Computed values

[PBE+U] Mg₄MnO₆ [No. 167]: largest spin moment on one atom = 3.020 μB
[r²SCAN+rVV10] VMoTe₄ [No. 187]: largest spin moment on one atom = 1.203 μB
[PBE+U] Ba3VCr2O9 [P63/mmc]: largest spin moment on one atom = 2.670 μB
[HSE06 hybrid DFT] FeNbO₄ [No. 22]: largest spin moment on one atom = 4.004 μB
[DFT (PBE)] breathing pyrochlore CuInCr₄S₈: largest spin moment on one atom = 2.706 μB; vs expt.: ordered moment = 2.54 μB (A-site ordered spinel (breathing pyrochlore), for Cr, 2 K, powder neutron diffraction)
[DFT (PBE)] MgNi3O4 [R-3m]: largest spin moment on one atom = 1.355 μB
[PW91] CoZnO₃ [No. 148], under uniaxial strain of +0.5% in the [0001] direction: largest spin moment on one atom = 0.659 μB
[DFT (PBE)] MnNiCl4, sheet: largest spin moment on one atom = 4.780 μB
[r2SCAN meta-GGA] AgCu₂VO₄ [No. 15]: largest spin moment on one atom = 0.000 μB
[HSE06 hybrid DFT] VFeP2S6 [C2], -1% biaxial strain in the (001) plane: largest spin moment on one atom = 3.444 μB
[r2SCAN meta-GGA] Cu₄Co₆SO₁₂ [No. 42]: largest spin moment on one atom = 2.760 μB
[rev-vdW-DF2] CoBrI [No. 160]: largest spin moment on one atom = 2.044 μB
[r2SCAN meta-GGA] AgCoCrO₄ [No. 74]: largest spin moment on one atom = 2.660 μB
[DFT (PBE)] BaNi₉P₅ [No. 194]: largest spin moment on one atom = 0.000 μB
[LAK] PrH3O3 [P63/m]: largest spin moment on one atom = 1.823 μB
[SCAN] calcite-type VBO3 [R-3c], -1% biaxial strain in the (0001) plane: largest spin moment on one atom = 1.897 μB
[r2SCAN meta-GGA] CuAlSb₄O₁₂ [No. 10]: largest spin moment on one atom = 0.215 μB
[PBE+U] AgCrSe₂ [No. 160], (0001)-plane biaxial strain: +0.5%: largest spin moment on one atom = 3.409 μB, energy relative to the unstrained cell = 0.273 meV/atom, mean in-plane stress, positive in tension = 0.416 GPa; vs expt.: unstrained AgCrSe2 (R3m): ordered moment = 2.55 μB (for Cr, powder neutron diffraction)
[r2SCAN meta-GGA] Ba₂CaCr₂O₇ [No. 63]: largest spin moment on one atom = 2.070 μB
[PBE+U] Cd2Mn2Ta2O9 [P-3c1]: largest spin moment on one atom = 4.630 μB
[r2SCAN meta-GGA] RbCoNb₂O₇ [No. 13]: largest spin moment on one atom = 0.000 μB
[r2SCAN meta-GGA] Ag₄VAl₃O₈ [No. 166]: largest spin moment on one atom = 1.780 μB
[r²SCAN+rVV10] wolframite NiWO₄, under uniaxial strain of +1% in the [100] direction (remark: not the ground state): largest spin moment on one atom = 1.648 μB; vs expt.: unstrained NiWO4 (P2/c): ordered moment = 2.25 μB (single crystal, for Ni, single-crystal neutron diffraction)
[DFT (PBE)] MnCr2CGe [I4/mcm]: largest spin moment on one atom = 2.120 μB